Simulation summary

ZrCu$_{7}$Al$_{5}$ (C2, no. 5) / r²SCAN / near-Fermi-level density of states (DOS, window half-width ≈ 0.4 eV) 0.272 states/eV per atom
LaPd$_{2}$Sn$_{2}$ (C2/m, no. 12) / TM / near-Fermi-level density of states (DOS, window half-width ≈ 0.2 eV) 0.530 states/eV per atom
K$_{2}$CdGeO$_{4}$ (I-4, no. 82) / vdW-DF2 (remark: doubtful: it includes the strain energy of another functional's geometry) / formation energy -1.78 eV/atom
θ-Al2Cu (I4/mcm), V substituting for Cu, 25% V / DFT-LDA / near-Fermi-level density of states (DOS, window half-width ≈ 0.4 eV) 0.516 states/eV per atom
Au$_{8}$Al (101) surface (I4/mmm, no. 139), t$_{film}$ = 7.2 Å / GGA-PBEsol / E$_{vac}$ − E$_{F}$ 5.07 eV
CaAg$_{2}$Ga (100) surface (Pnma, no. 62), t$_{film}$ = 11.6 Å / HSE / E$_{vac}$ − E$_{F}$ 2.71 eV
CaBi$_{2}$O$_{4}$ (010) surface (Fdd2, no. 43), t$_{film}$ = 11.9 Å / DFT-LDA / valence band maximum below the vacuum level 4.41 eV
Hf$_{2}$GaN (11-20) surface (R-3m, no. 166), t$_{film}$ = 4.8 Å / PET-MAD-S 1.6 (machine-learned potential) / surface energy σ 2.12 J m-2
Ti$_{3}$Co$_{2}$Au$_{3}$ (P-62m, no. 189), Cu$_{\mathrm{Au}}$ center, 1/9 substitution / GGA-PBEsol / near-Fermi-level density of states (DOS, window half-width ≈ 0.4 eV) 0.720 states/eV per atom
LaCu2Si2 (Fmmm) / r²SCAN / compression modulus 113 GPa
Ti$_{2}$WAl (110) surface (Fm-3m, no. 225), t$_{film}$ = 4.5 Å / GGA-PBEsol / near-Fermi-level density of states (DOS, window half-width ≈ 0.2 eV) 1.603 states/eV per atom
Al$_{2}$Ge$_{2}$O$_{7}$ (P2$_{1}$/m, no. 11), In$_{\mathrm{Ge}}$ center (site 1 of 2), 1/8 substitution / DFT-LDA (remark: doubtful: it includes the strain energy of another functional's geometry) / ΔE$_{sub}$ 2.69 eV
cubic boron arsenide / PBEsol+D3(BJ) / computed largest gap near E$_{F}$ 1.088 eV / computed energy gap between occupied and unoccupied states 1.088 eV [measured: band gap 1.82 eV (cubic (zinc blende), single crystal, 300 K, UV-visible absorption)]
Cu$_{2}$CrS$_{4}$ (P-42m, no. 111), ultrathin sheet, 2-layer-thick film / r2SCAN+rVV10 / cleaving energy 0.34 J m-2
TiZnGa (11-20) surface (P-6m2, no. 187), t$_{film}$ = 16.7 Å / r²SCAN / surface energy σ 1.54 J m-2
HfSn$_{2}$S$_{6}$ (P-31m, no. 162), ultrathin sheet, 1 ML / HSE06+D3 / computed E$_{gap}$ 2.01 eV
Ca$_{3}$Pt$_{8}$In (R3m, no. 160), Cd$_{\mathrm{In}}$ center, 1/4 substitution / GGA-PBEsol / near-Fermi-level density of states (DOS, window half-width ≈ 0.4 eV) 0.483 states/eV per atom
YFeF$_{6}$, ultrathin sheet / HSE / valence band maximum below the vacuum level 10.33 eV
ScNiSn (110) surface (F-43m, no. 216), t$_{film}$ = 4.3 Å / vdW-DF-cx / near-Fermi-level density of states (DOS, window half-width ≈ 0.2 eV) 1.144 states/eV per atom
Zr$_{2}$InN MAX phase, B$_{\mathrm{N}}$ center, 1/8 substitution / r²SCAN / near-Fermi-level density of states (DOS, window half-width ≈ 0.4 eV) 0.375 states/eV per atom
Ti$_{2}$MoAl (P4/mmm, no. 123), neutral Al$_{\mathrm{Ti}}$ center, supercell size: 32 atoms / r2SCAN+SOC / near-Fermi-level density of states (DOS, window half-width ≈ 0.4 eV) 0.671 states/eV per atom
sodium aurate (P2$_{1}$/m, no. 11) / PBE0@PBE / computed largest gap near E$_{F}$ 3.643 eV / computed energy gap between occupied and unoccupied states 3.643 eV
Y2PdGa (Fm-3m), (110) surface, 5.0 Å film / r2SCAN+D3(BJ)-ATM / near-Fermi-level density of states (DOS, window half-width ≈ 0.2 eV) 0.937 states/eV per atom
ordered Sc$_{0.625}$Al$_{0.375}$N (P-4, no. 81), C$_{\mathrm{N}}$ center (next to 2 Al and 2 Sc), 1/16 substitution / r²SCAN / cell spin magnetic moment 1 μB / largest local spin magnetic moment μ$_{spin}$ 0.513 μB